Simulation summary

When molybdenum iridium platinum silicide (Mo3IrPt2Si3) (#156) is calculated with PET-OMat-S (machine-learned potential) (remark: without LO-TO splitting), the highest zone-center phonon is 344 cm-1.
When CuAu-ordered GaAlAs2 (P-4m2) (-1% biaxial strain in the (001) plane) is calculated with GFN1-xTB (tight binding) (remark: without LO-TO splitting), the highest zone-center phonon is 335 cm-1.
When Ga4TeSe2S (P3m1) is calculated with PET-OMat-S+D3(BJ) (machine-learned potential) (remark: without LO-TO splitting), the highest zone-center phonon is 308 cm-1.
We ran SevenNet-0 (machine-learned potential) on Sr2InPO6 (#225) (remark: without LO-TO splitting) and found that its highest zone-center phonon is 867 cm-1.
When cadmium zinc sulfide (CdZnS2) (#115) (+0.5% biaxial strain in the (110) plane) is calculated with GGA-PBE (remark: without LO-TO splitting), the highest zone-center phonon is 291 cm-1.
When Ga4NAs2Sb (#25) is calculated with GGA-PBEsol (remark: without LO-TO splitting), the highest zone-center phonon is 541 cm-1.
We ran GGA-PBE on a sheet of HfO2 (+2.4% biaxial strain in its plane) (remark: without LO-TO splitting) and found that its highest zone-center phonon is 520 cm-1.
We ran GFN1-xTB (tight binding) on WSSe (P-3m1) (+1.5% uniaxial strain along [11-20]) (remark: without LO-TO splitting) and found that its highest zone-center phonon is 423 cm-1. Measurements on WSSe (P3m1) find a highest zone-centre phonon of 422 cm⁻¹ (film, 1 layer, 10 K, Raman).
We ran GGA-PBEsol on HfGeO4 (P-421m) (-1.2% biaxial strain in the (001) plane) (remark: without LO-TO splitting) and found that its highest zone-center phonon is 836 cm-1.
When nitratine (NaNO3) (+2.4% biaxial strain in the (0001) plane) is calculated with GGA-PBEsol (remark: without LO-TO splitting), the highest zone-center phonon is 1408 cm-1. As measured, NaNO3 (R-3c) has a highest zone-centre phonon of 1384 cm⁻¹ (powder, film, micro-Raman).
When intermetallic CoAl3 (#123) (-1.2% uniaxial strain along [100]) is calculated with PET-OMat-S (machine-learned potential) (remark: without LO-TO splitting), the highest zone-center phonon is 300 cm-1.
We ran PET-OMat-S (machine-learned potential) on barium copper gallium hydride (BaCuGaH6) (#216) (remark: without LO-TO splitting) and found that its highest zone-center phonon is 1029 cm-1.
We ran GGA-PBEsol on NaBaCeAsO6 (F-43m) (-1.5% biaxial strain in the (001) plane) (remark: without LO-TO splitting) and found that its highest zone-center phonon is 785 cm-1.
We ran GGA-PBEsol on aluminum tin telluride (AlSnTe2) (#123) (remark: without LO-TO splitting) and found that its highest zone-center phonon is 114 cm-1.
We ran GGA-PBEsol on B1 ZrC (remark: without LO-TO splitting) and found that its highest zone-center phonon is 440 cm-1. Measurements on it find a zone-centre TO phonon of 13 THz, or 434 cm⁻¹ (zone-centre optical mode, TO and LO not distinguished).
When Hg5SSe2Te2 (#44) is calculated with PET-OMAD-S+D3(BJ) (machine-learned potential) (remark: without LO-TO splitting), the highest zone-center phonon is 237 cm-1.
When VTeF2 (P4/mmm) is calculated with WC (remark: not the ground state; without LO-TO splitting), the highest zone-center phonon is 604 cm-1.
When beta-SrCN2 (R-3m) is calculated with r²SCAN (remark: without LO-TO splitting), the highest zone-center phonon is 2071 cm-1.
We ran MACE-MPA-0 (machine-learned potential) on intermetallic NiHf2 (#225) (remark: without LO-TO splitting) and found that its highest zone-center phonon is 107 cm-1.
When GeSi5 (#10) (at 2 GPa) is calculated with GGA-PBEsol (remark: without LO-TO splitting), the highest zone-center phonon is 513 cm-1.
When TiMoN2 (P-6m2) (at 9 GPa) is calculated with GGA-PBE (remark: without LO-TO splitting), the highest zone-center phonon is 606 cm-1.
We ran SevenNet-0 (machine-learned potential) on nickel silver silicide (NiAgSi4) (#123) (remark: without LO-TO splitting) and found that its highest zone-center phonon is 342 cm-1.
We ran LDA on Ge3C (P-4m2) (remark: without LO-TO splitting) and found that its highest zone-center phonon is 564 cm-1.
When tantalum cobalt germanide (Ta4Co7Ge6) (#229) is calculated with GGA-PBE (remark: without LO-TO splitting), the highest zone-center phonon is 297 cm-1.